First-principles data

Cu2ZnBr4 (P-42m); BLYP; formation energy from the elements -0.75 eV/atom
LiPF6 (#225); PET-MAD-S 1.6 (machine-learned potential); formation energy from the elements -2.96 eV/atom; vs measured: LiPF6 (R-3): formation enthalpy -2296 kJ/mol (298.15 K)
TaO2 (I41/a); GGA-PBEsol; formation energy from the elements -2.68 eV/atom
In4Cu15 (#123); HSE06; formation energy from the elements 0.03 eV/atom